anisotropic Eliashberg theory in r²SCAN gives BaCoRuP2 (I-4m2) a T_c (anisotropic Eliashberg, r2SCAN, any SOC correction included) of 0.0 K.
r²SCAN gives Ag2BeGeSe4 (#82) a magnetization M of 0.00 μB/atom.
r²SCAN+rVV10 predicts that Ba2MgIn3 (Cm) has a K_0 of 33 GPa.
r²SCAN+rVV10 predicts that Ag2BeSnSe4 (#121) has a shear modulus G of 17 GPa and an elastic modulus (E) of 47 GPa.
r²SCAN+rVV10 gives argutite (GeO2) a volume per atom of 9.2 Å3/atom. Experiment gives it a volume of 9.26 Å³/atom (diffraction).
r²SCAN predicts that Ag2CdSiTe2Se2 (#5) has a K_0 of 46 GPa.
r²SCAN predicts that DyHfB4 (#191) has a twice the first moment of the Eliashberg function α²F(ω) in r2SCAN of 782 meV² and a logarithmic average phonon frequency ω_log of 37.1 meV.
HSE06 predicts that Y3TaO7 (#20) has a BTE-calculated κ_latt in the direction of easiest heat flow at 300 K (DFT-HSE06) of 3.60 W/(m·K).
r²SCAN gives CuCrVS4 (Imma) a calculated band gap E_g of 0.00 eV.
G0W0 from r²SCAN predicts that Tl3F5 (Pnma) (gap: G0W0, wavelength: 589, thickness: 500) has a one-shot GW gap E_g to which the spectrum is adjusted of 4.69 eV.
r²SCAN gives Co4Ga3Ge (#229) a K_0 of 187 GPa.
r²SCAN predicts that BaHg2Bi (#225) (remark: with spin-orbit coupling) has a signed distance to the hull of all other phases (positive above) of 44 meV per atom.
r²SCAN predicts that La2GaP (#63) has a heat of formation of -1.25 eV atom⁻¹.
perturbation theory (r²SCAN) gives SrPb2SnTe4 (#166) (temperature: 900, bands: hse06, carriers: holes, doping: 19) an AMSET input high-frequency relative permittivity of 15.4.
r²SCAN+rVV10 predicts that the (12-32) face of In3PTe3 (#160) (remark: perhaps lowered by a distortion) has a surface energy γ of 0.56 J/m².
r²SCAN+rVV10 predicts that the (101) face of C2F4 (#14) has a surface energy γ of 0.14 J/m².
r²SCANh predicts that YScN2 (#166) has a heat of formation of -2.03 eV atom⁻¹.
r²SCAN predicts that the (11-2) face of Ba2Cu2S3 (#12) has an IP of 3.39 eV.
r²SCAN gives Pd7Cu (Fm-3m) (remark: the magnetic order is undecided) a magnetization M of 0.23 μB/atom.
r²SCAN gives the (110) face of FeAl3 (#136) (treated as non-magnetic) (remark: may be polar) a surface energy γ of 2.03 J/m².
HSE06 predicts that Al2Sn2O7 (C2/c) has a heat of formation of -2.22 eV atom⁻¹.
r²SCAN0 predicts that X2-Sc2SiO5 (#15) has a magnetization M of 0.00 μB/atom.
r²SCAN gives LaAu3Si2 (#63) a heat of formation of -0.60 eV atom⁻¹.
Eliashberg theory (on r²SCAN's linear response, with PBEsol's spin-orbit correction) predicts that Y3PtO (#63) has an electronic heat capacity coefficient calculated with r2SCAN, after any correction for spin-orbit interaction of 11.99 mJ/(mol K²), a T_c (anisotropic Eliashberg, r2SCAN, any SOC correction included) of 1.3 K, an electron-phonon coupling constant of 0.54, an isotropic Eliashberg T_c of 1.1 K, a r2SCAN pairing gap variation over the Fermi surface, with spin-orbit correction if any of 64 % and a clean-limit London penetration depth (r2SCAN, with any spin-orbit correction) of 105 nm.